DFT results

Within r2SCAN, Ba4AuZn (space group P4/mmm) (on the lattice of Ba4CuZn) is found to have a calculated E_gap of 0.00 eV.

Within DD-r2SCANH, rhombohedral ordered Cd0.4Hg0.2Zn0.4S (space group R3m) is found to have a calculated E_gap of 2.07 eV.

2H-CuYO2 (P = 10 GPa) was studied in PBEsol, where its calculated E_gap equals 2.71 eV. Measurements on CuYO2 (phase not stated) at ambient pressure find an optical gap of 3.5 eV.

Within r2SCAN, cubic CdCaRb2F6 (space group Fm-3m) is found to have a calculated E_gap of 5.87 eV.

tetragonal In5AuBa (space group P4/mmm) was studied in r2SCAN, where its calculated E_gap equals 0.00 eV.

triclinic TiPbSe3 (space group P-1) was studied in AM05, where its calculated E_gap equals 0.00 eV.

trigonal ordered In0.5Al0.5P0.25As0.75 (space group P3m1) (under biaxial strain of +1.2% in the (10-10) plane) was studied in HSE06, where its calculated E_gap equals 1.33 eV.

NbMoCN (space group R3m) (on the lattice of NbZrCN) was studied in HSE06, where its calculated E_gap equals 0.00 eV.

Within HSE06, tetragonal ordered MgS0.2Se0.8 (space group I4/mmm) is found to have a calculated E_gap of 2.84 eV.

tetragonal NiTa3 (space group P4/mmm) was studied in r2SCAN, where its calculated E_gap equals 0.00 eV.

cubic TaFeBa2O6 (space group Fm-3m) was studied in AK13 (remark: not the ground state), where its calculated E_gap equals 1.07 eV.

double perovskite TaAlSr2O6 (space group Fm-3m) (+2.4% [001] uniaxial strain) was studied in ωB97X, where its calculated E_gap equals 10.31 eV.

Within r2SCAN+rVV10+SOC, tetragonal ordered Hg0.75Zn0.25Se (space group I-42m) is found to have a calculated E_gap of 0.00 eV.

Within HISS+SOC, tetragonal AgTa2 (space group P4/nmm) is found to have a calculated E_gap of 0.00 eV.

Within r2SCAN+SOC, orthorhombic ordered YP0.75Sb0.25 (space group Cmmm) (at the lattice parameters of Y4As3Sb) is found to have a calculated E_gap of 0.00 eV.

cubic Zn2P (space group Fm-3m) was studied in LDA, where its calculated E_gap equals 0.00 eV.

Within vdW-DF3-opt2, orthorhombic ordered Pd2Si0.5Ge0.5 (space group Imma) is found to have a calculated E_gap of 0.00 eV.

Within HSE06, orthorhombic ordered Al0.25In0.75As0.25Sb0.75 (space group Pmm2) is found to have a calculated E_gap of 0.47 eV.

Pt9CdIn2 (space group P-3m1) was studied in rSCAN, where its calculated E_gap equals 0.00 eV.

Within vdW-DF3-opt2, rhombohedral Al2O3 (space group R3m) is found to have a calculated E_gap of 4.06 eV. In the lab, Al2O3 (R-3c) shows a band gap of 8.8 eV.

Within TPSS, ilmenite SnCdO3 is found to have a calculated E_gap of 1.29 eV. In the lab, it shows a band gap of 3.07 eV (ilmenite).

Within HSEsol, hexagonal ZnAuNd2Si2 (space group P-6m2) is found to have a calculated E_gap of 0.00 eV.

Within LDA, rhombohedral graphite (C) (space group R-3m) (-0.8% biaxial strain in the (0001) plane) is found to have a calculated E_gap of 0.00 eV. When unstrained C (phase not stated) is measured, the band gap is 5.47 eV (300 K).

Within r2SCAN, tetragonal GaNi2Pd (space group P4/mmm) (at the lattice parameters of PdNi2Al) is found to have a calculated E_gap of 0.00 eV.

Within HSE06, tetragonal AgY2Cd (space group P4/mmm) (under biaxial strain of -2.4% in the (001) plane) is found to have a calculated E_gap of 0.00 eV.

Within DD-PBE0, cubic ordered Mg0.5Zn0.5KF3 (space group Fm-3m) is found to have a calculated E_gap of 11.76 eV.

Si2STe2Se (space group Cm) was studied in r2SCAN+D3(BJ), where its calculated E_gap equals 1.28 eV.

CaBiTe3 (space group C2/m) was studied in LDA, where its calculated E_gap equals 0.39 eV.

Within LDA, triclinic Cd2CuAs2O8 (space group P-1) is found to have a calculated E_gap of 0.00 eV.

orthorhombic SrCd2S3 (space group Immm) was studied in PBEsol, where its calculated E_gap equals 1.12 eV.

Within HSE06, cubic FeSi (space group Pm-3m) (under biaxial strain of +1% in the (111) plane) is found to have a calculated E_gap of 0.00 eV. Experiment gives unstrained FeSi (cubic B20, P213) a band gap of 0.07 eV (single crystal, infrared reflectivity).

Within B3PW91, orthorhombic ordered SrS0.25Se0.75 (space group Cmmm) (at the lattice parameters of Ba4SSe3) is found to have a calculated E_gap of 3.57 eV.